* tetragonal YAgBi<sub>2</sub> (space group P4/nmm, no. 129): DFT-r2SCAN V/N 26.4 Å³ per atom
* orthorhombic TaO<sub>2</sub>I (space group Cmcm, no. 63): vdW-DF-cx V/N 19.0 Å³ per atom
* rhombohedral ordered Rb<sub>1.5</sub>Li<sub>1.5</sub>As (space group R-3m, no. 166): r2SCAN+rVV10 V/N 30.4 Å³ per atom
* alpha-iron(III) oxyhydroxide: r2SCAN+U V/N 8.7 Å³ per atom; vs experiment: volume 8.63 Å³/atom (273 K, diffraction)
* orthorhombic InGaS<sub>3</sub> (space group Cmc2<sub>1</sub>, no. 36): HSE06+D3 V/N 21.5 Å³ per atom
* K4Sr2Sb2O (space group I4/mmm): DFT-r2SCAN V/N 30.5 Å³ per atom
* rhombohedral LiInHfBr<sub>6</sub> (space group R3, no. 146): DFT-r2SCAN V/N 32.4 Å³ per atom
* cubic copper monochloride (space group Fm-3m, no. 225): DFT-r2SCAN V/N 16.4 Å³ per atom; vs experiment: CuCl (P63mc): volume 21.25 Å³/atom (diffraction)
* Li2PdZn (space group F-43m): DFT-PBE V/N 14.2 Å³ per atom
* cubic ScCuZnAl (space group F-43m, no. 216): DFT-r2SCAN V/N 15.2 Å³ per atom
* rhombohedral Sc<sub>2</sub>RuZn<sub>3</sub> (space group R-3m, no. 166): DFT-r2SCAN V/N 16.2 Å³ per atom
* tetragonal CaTeBrF (space group P4/nmm, no. 129): r2SCAN+rVV10 V/N 23.8 Å³ per atom
* LaBi2O4I (space group P4/mmm): DFT-r2SCAN V/N 19.7 Å³ per atom; vs experiment: volume 19.32 Å³/atom (diffraction)
* tetragonal Pd<sub>4</sub>CuInSi (space group P4/mmm, no. 123): DFT-r2SCAN V/N 15.2 Å³ per atom
* cubic ScVPt (space group F-43m, no. 216): DFT-PBE V/N 20.3 Å³ per atom
* Sn2TaS2 (space group R3m): vdW-DF-cx V/N 21.7 Å³ per atom
* CuBe2AlTe4 (space group I-4): r2SCAN+rVV10 V/N 24.6 Å³ per atom
* monoclinic ordered SnTe<sub>0.5</sub>Se<sub>1.5</sub> (space group C2/m, no. 12): r2SCAN+rVV10 V/N 28.0 Å³ per atom
* Y2O2IBr (space group R3m): r2SCAN+rVV10 V/N 22.1 Å³ per atom
* F12 Lu1 Na3 Sb2 (space group No. 7): DFT-r2SCAN V/N 12.9 Å³ per atom
* hexagonal LiCeGe (space group P-62m, no. 189): DFT-r2SCAN V/N 23.0 Å³ per atom
* orthorhombic iron diantimonide (space group Pnnm, no. 58): DFT-r2SCAN V/N 21.1 Å³ per atom; vs experiment: volume 20.32 Å³/atom (diffraction)
* rhombohedral Tl<sub>3</sub>SbS<sub>3</sub> (space group R3m, no. 160): r2SCAN+rVV10 V/N 27.6 Å³ per atom
* tetragonal lutetium oxide iodide (space group P4/nmm, no. 129): r2SCAN+rVV10 V/N 22.5 Å³ per atom; vs experiment: volume 22.80 Å³/atom (293 K, diffraction)